Computed values

Formula, Space group, Case, Method, Remark, Calculated band gap [eV], lab value
TiNbGe4, F222, -, DFT-PBEsol, -, 0.00, -
Hf3C2, P6_3/mmc, pressurized to 8 GPa, DFT-PBE, -, 0.00, -
NbWO4, P-6m2, -, PBE+D3(BJ), -, 0.00, -
Zn2SSe, P3m1, -1.6% biaxial strain in the (0001) plane, LAK, -, 2.50, -
TlTaSe4, P-6m2, -, DFT (LDA), -, 0.00, -
Mo2W3, C2/m, constrained to the Nb2W3 lattice, PBE+SOC, -, 0.00, -
HfTi3Si8, Amm2, -, DFT (LDA), -, 0.00, -
Cs4HfTiCl12, R-3m, -, RPBE, -, 2.45, -
CdZnSe2, R3m, constrained to the MgZnSe2 lattice, DFT-PBEsol, -, 0.72, "unstrained CdZnSe2 (alloy, F-43m): band gap 2.1 eV (experimental value quoted from Adachi's 2009 compilation)"
K2WO4 (dipotassium tungstate), C2/m, under biaxial strain of +1.6% in the (001) plane, PBE0@PBE, -, 6.94, -
Zn2SeTe, R3m, under biaxial strain of +1.2% in the (0001) plane, AM05, -, 0.70, "unstrained ZnSe0.5Te0.5 (alloy, F-43m): band gap 2.3 eV"
Sn2SSe3, Pm, +1.6% uniaxial strain along [001], hybrid DFT (HSE06), "doubtful: the k-points may have missed a band edge, or a crossing of bands", 1.17, -
Hf3TiO8, Pmm2, on the lattice of Hf3ZrO8, DFT-PBE, -, 2.51, -
BaSrHf2O6, P4/mmm, at 5 GPa, GW (G0W0@PBEsol), -, 5.28, -
In2GeSiO7, Cm, -1.5% biaxial strain in the (001) plane, GW (G0W0@PBE), -, 4.45, -
beta-silicon nitride, P6_3/m, under biaxial strain of +2% in the (10-10) plane, DFT-PBE, -, 3.86, unstrained Si3N4 (amorphous): band gap 5.0 eV (298 K)